DFT results

Crystal, Symmetry, measured, Functional, Remark, Result
Ti₂NbZn, "I4/mmm, no. 139", -, r2SCAN+rVV10, the magnetic order is undecided, maximum on-site magnetic moment 0.30 μ_B; magnetisation μ_0M 0.00 T; absolute value of the spin polarization at E_F 0.00 %; energy of the lowest non-ferromagnetic order relative to the ferromagnetic state 0.0 meV per magnetic atom
double perovskite La₂MnTiO₆, -, -, DFT-r2SCAN, -, maximum on-site magnetic moment 4.09 μ_B; magnetisation μ_0M 0.00 T; energy of the lowest non-ferromagnetic order relative to the ferromagnetic state -9 meV per magnetic atom
Mn(SeO₃)₂, "P2₁/c, no. 14", -, DFT-r2SCAN, -, maximum on-site magnetic moment 2.48 μ_B; magnetisation μ_0M 0.00 T; energy of the lowest non-ferromagnetic order relative to the ferromagnetic state -1 meV per magnetic atom
MnFe₄Ga, "P1̄, no. 2", -, DFT-r2SCAN, -, maximum on-site magnetic moment 3.43 μ_B; magnetisation μ_0M 2.15 T; absolute value of the spin polarization at E_F 42 %; energy of the lowest non-ferromagnetic order relative to the ferromagnetic state 59 meV per magnetic atom
Sc₃ZnTl₂, "P4/mmm, no. 123", -, DFT-r2SCAN, the magnetic order is undecided, maximum on-site magnetic moment 0.39 μ_B; magnetisation μ_0M 0.06 T; absolute value of the spin polarization at E_F 9 %; energy of the lowest non-ferromagnetic order relative to the ferromagnetic state 0.0 meV per magnetic atom
CuTi2O5, C2/c, -, DFT-r2SCAN, -, maximum on-site magnetic moment 0.65 μ_B; magnetisation μ_0M 0.00 T; energy of the lowest non-ferromagnetic order relative to the ferromagnetic state -21 meV per magnetic atom
Sc₄C₂S, "R3̄m, no. 166", -, DFT-r2SCAN, the magnetic order is undecided, maximum on-site magnetic moment 0.04 μ_B; magnetisation μ_0M 0.04 T; absolute value of the spin polarization at E_F 40 %
Mg₂CoV₂O₈, "Cmce, no. 64", -, r2SCAN+U, the magnetic order is undecided, maximum on-site magnetic moment 2.59 μ_B; magnetisation μ_0M 0.24 T; energy of the lowest non-ferromagnetic order relative to the ferromagnetic state 0.0 meV per magnetic atom
Mn₃AlC, "Pm3̄m, no. 221", "ordered moment 1.25 μB (perovskite type, for Mn), saturation moment per atom 0.756 μB", DFT-PBEsol, -, maximum on-site magnetic moment 1.09 μ_B; magnetisation μ_0M 0.81 T; absolute value of the spin polarization at E_F 37 %; energy of the lowest non-ferromagnetic order relative to the ferromagnetic state 23 meV per magnetic atom
La2Ni4ZnSi3, P4mm, -, DFT-r2SCAN, the magnetic order is undecided, maximum on-site magnetic moment 0.37 μ_B; magnetisation μ_0M 0.06 T; absolute value of the spin polarization at E_F 14 %; energy of the lowest non-ferromagnetic order relative to the ferromagnetic state 0.0 meV per magnetic atom
Tb3Ni13B2, P6/mmm, -, r2SCAN+rVV10, 4f moments left out; the magnetic order is undecided, maximum on-site magnetic moment 0.49 μ_B; magnetisation μ_0M 0.00 T; absolute value of the spin polarization at E_F 0.00 %; energy of the lowest non-ferromagnetic order relative to the ferromagnetic state -2 meV per magnetic atom
GdHI₂, "P6₃/mmc, no. 194", -, r2SCAN+rVV10, the magnetic order is undecided, maximum on-site magnetic moment 6.90 μ_B; magnetisation μ_0M 0.00 T; energy of the lowest non-ferromagnetic order relative to the ferromagnetic state -2 meV per magnetic atom
NiB₄O₇, "Cmcm, no. 63", -, r2SCAN+U, -, maximum on-site magnetic moment 1.71 μ_B; magnetisation μ_0M 0.00 T; energy of the lowest non-ferromagnetic order relative to the ferromagnetic state -2 meV per magnetic atom
Ti₄SnSe₈, "R3̄m, no. 166", -, r2SCAN+rVV10, the magnetic order is undecided, maximum on-site magnetic moment 0.53 μ_B; magnetisation μ_0M 0.07 T; absolute value of the spin polarization at E_F 75 %; energy of the lowest non-ferromagnetic order relative to the ferromagnetic state 2 meV per magnetic atom
NiIrF₆, "R3̄, no. 148", -, DFT-r2SCAN, -, maximum on-site magnetic moment 1.73 μ_B; magnetisation μ_0M 0.36 T; energy of the lowest non-ferromagnetic order relative to the ferromagnetic state 7 meV per magnetic atom
La2YSb2, P4/mbm, -, DFT-r2SCAN, -, maximum on-site magnetic moment 0.13 μ_B; magnetisation μ_0M 0.06 T; absolute value of the spin polarization at E_F 58 %; energy of the lowest non-ferromagnetic order relative to the ferromagnetic state 6 meV per magnetic atom
Ni₂O₃, "R3̄c, no. 167", -, DFT-r2SCAN, -, maximum on-site magnetic moment 0.94 μ_B; magnetisation μ_0M 0.52 T; absolute value of the spin polarization at E_F 100 %; energy of the lowest non-ferromagnetic order relative to the ferromagnetic state 8 meV per magnetic atom
Sr₄CoSbO₈, "Cmmm, no. 65", -, r2SCAN+U+rVV10, -, maximum on-site magnetic moment 2.99 μ_B; magnetisation μ_0M 0.00 T; energy of the lowest non-ferromagnetic order relative to the ferromagnetic state -20 meV per magnetic atom
Ni₅Ru₂, "C2/c, no. 15", -, DFT-r2SCAN, the magnetic order is undecided, maximum on-site magnetic moment 0.66 μ_B; magnetisation μ_0M 0.58 T; absolute value of the spin polarization at E_F 24 %; energy of the lowest non-ferromagnetic order relative to the ferromagnetic state 1 meV per magnetic atom
CuAsO₄, "Cmcm, no. 63", -, DFT-r2SCAN, -, maximum on-site magnetic moment 1.00 μ_B; magnetisation μ_0M 0.00 T; absolute value of the spin polarization at E_F 0.00 %; energy of the lowest non-ferromagnetic order relative to the ferromagnetic state -37 meV per magnetic atom
MnNi₅, "Cmmm, no. 65", -, DFT-r2SCAN, -, maximum on-site magnetic moment 3.54 μ_B; magnetisation μ_0M 1.24 T; absolute value of the spin polarization at E_F 49 %; energy of the lowest non-ferromagnetic order relative to the ferromagnetic state 54 meV per magnetic atom
CuMn2O5, C2/c, -, r2SCAN+U, -, maximum on-site magnetic moment 2.61 μ_B; magnetisation μ_0M 0.75 T; energy of the lowest non-ferromagnetic order relative to the ferromagnetic state -39 meV per magnetic atom
Sr₃VO₆, "Cmc2₁, no. 36", -, DFT-r2SCAN, -, maximum on-site magnetic moment 0.46 μ_B; magnetisation μ_0M 0.00 T; energy of the lowest non-ferromagnetic order relative to the ferromagnetic state -7 meV per magnetic atom
Fe₄Ti₂O₉, "Cc, no. 9", -, r2SCAN+U, -, maximum on-site magnetic moment 3.91 μ_B; magnetisation μ_0M 0.00 T; energy of the lowest non-ferromagnetic order relative to the ferromagnetic state -71 meV per magnetic atom
Gd(CN₂)F, "Cmcm, no. 63", -, DFT-r2SCAN, -, maximum on-site magnetic moment 6.88 μ_B; magnetisation μ_0M 0.00 T; energy of the lowest non-ferromagnetic order relative to the ferromagnetic state -1 meV per magnetic atom
PbNi(BO₃)₂, "R3̄, no. 148", -, r2SCAN+U, -, maximum on-site magnetic moment 1.73 μ_B; magnetisation μ_0M 0.00 T; energy of the lowest non-ferromagnetic order relative to the ferromagnetic state -1 meV per magnetic atom
Ni₂AlO₂(BO₃), "Pbam, no. 55", -, r2SCAN+U, -, maximum on-site magnetic moment 1.69 μ_B; magnetisation μ_0M 0.00 T; energy of the lowest non-ferromagnetic order relative to the ferromagnetic state -6 meV per magnetic atom
cubic NiO, -, ordered moment 1.77 μB (for Ni), DFT-r2SCAN, -, maximum on-site magnetic moment 1.57 μ_B; magnetisation μ_0M 0.00 T; energy of the lowest non-ferromagnetic order relative to the ferromagnetic state -168 meV per magnetic atom
BaCu₃O₄, "Pm3̄n, no. 223", -, r2SCAN+U, -, maximum on-site magnetic moment 0.56 μ_B; magnetisation μ_0M 0.00 T; energy of the lowest non-ferromagnetic order relative to the ferromagnetic state -59 meV per magnetic atom
MgWIr₂, "Fm3̄m, no. 225", -, DFT-r2SCAN, -, maximum on-site magnetic moment 0.61 μ_B; magnetisation μ_0M 0.35 T; absolute value of the spin polarization at E_F 71 %; energy of the lowest non-ferromagnetic order relative to the ferromagnetic state 31 meV per magnetic atom
Ba3V2O7, I4/mmm, -, DFT-HSE06, -, maximum on-site magnetic moment 0.75 μ_B; magnetisation μ_0M 0.00 T; energy of the lowest non-ferromagnetic order relative to the ferromagnetic state -44 meV per magnetic atom
Cu₃Nb₂O₈, "P1̄, no. 2", "ordered moment 0.69 μB (triclinic, polar helicoidal magnetic phase, powder, for Cu, 1.6 K)", DFT-HSE06, -, maximum on-site magnetic moment 0.75 μ_B; magnetisation μ_0M 0.00 T; energy of the lowest non-ferromagnetic order relative to the ferromagnetic state -4 meV per magnetic atom